[DFT (LDA)] ordered Mg0.25Zn0.75O (Pmm2, #25): calculated smallest valence-to-conduction band gap at the same k-point = 1.181 eV; vs measured: Mg0.25Zn0.75O (alloy, wurtzite, P63mc): band gap = 3.8 eV (film, 300 K, optical absorption)
[DFT-PBEsol] InGaSe2, sheet, +0.8% uniaxial strain along a shortest lattice vector (remark: doubtful): E_vac − E_CBM = 4.25 eV
[optB88-vdW] ordered In0.5Al0.5As (P3m1, #156), +2.4% [0001] uniaxial strain: calculated band gap = 0.31 eV
[DFT-PBEsol] marcasite-type ruthenium diphosphide (Pnnm, #58), biaxially strained by -3% in the (100) plane: E(ε) − E(0) = 33.73 meV/atom, mean in-plane stress σ_∥ (positive = tensile) = -12.99 GPa
[mBJ] SnSiO4 (C2/m): calculated band gap = 3.93 eV
[DFT (r2SCAN)] NaFeO2 (P41212): net magnetic moment μ = 0.00 μB per atom; vs measured: NaFeO2 (R-3m): saturation moment per atom = 1.25 μB (in a saturating field, pulsed-field magnetization to 25 T)
[DFT-PBEsol] Mg2CdWTe6 (Imm2): ΔH_f = -0.05 eV per atom
[PBE+U] ScIn3O6 (R3, #146) (remark: doubtful): direction-averaged hole mass m_h (harmonic mean) = 1.969 m₀
[PBE+D3(BJ)] zirconium diselenide (P-3m1, #164): Hill-averaged shear modulus G_H = 26.88 GPa, E_Hill = 64.30 GPa, elastic tensor component C11 = 112.6 GPa, elastic tensor component C12 = 22.67 GPa, elastic tensor component C13 = 7.98 GPa, elastic tensor component C33 = 47.20 GPa
[MACE-MPA-0+D3(BJ) (machine-learned potential)] Sn2GeSiO8 (I-4, #82): elastic tensor component C44 = 36.41 GPa, VRH Poisson's ratio = 0.373, longitudinal sound velocity v_l (polycrystalline) = 6.760 km/s, transverse wave speed c_T in a polycrystalline solid = 3.046 km/s, Debye characteristic temperature from elastic data = 471.2 K
[DFT-PBEsol] ordered AlAs0.5Sb0.5 (R3m, #160), strained +3.6% in shear between [0001] and [1-100]: E(ε) − E(0) = 2.973 meV/atom, shear stress = 1.005 GPa
[DFT-PBEsol] B2 CoAl (Pm-3m): volume = 11.2 Å^3/atom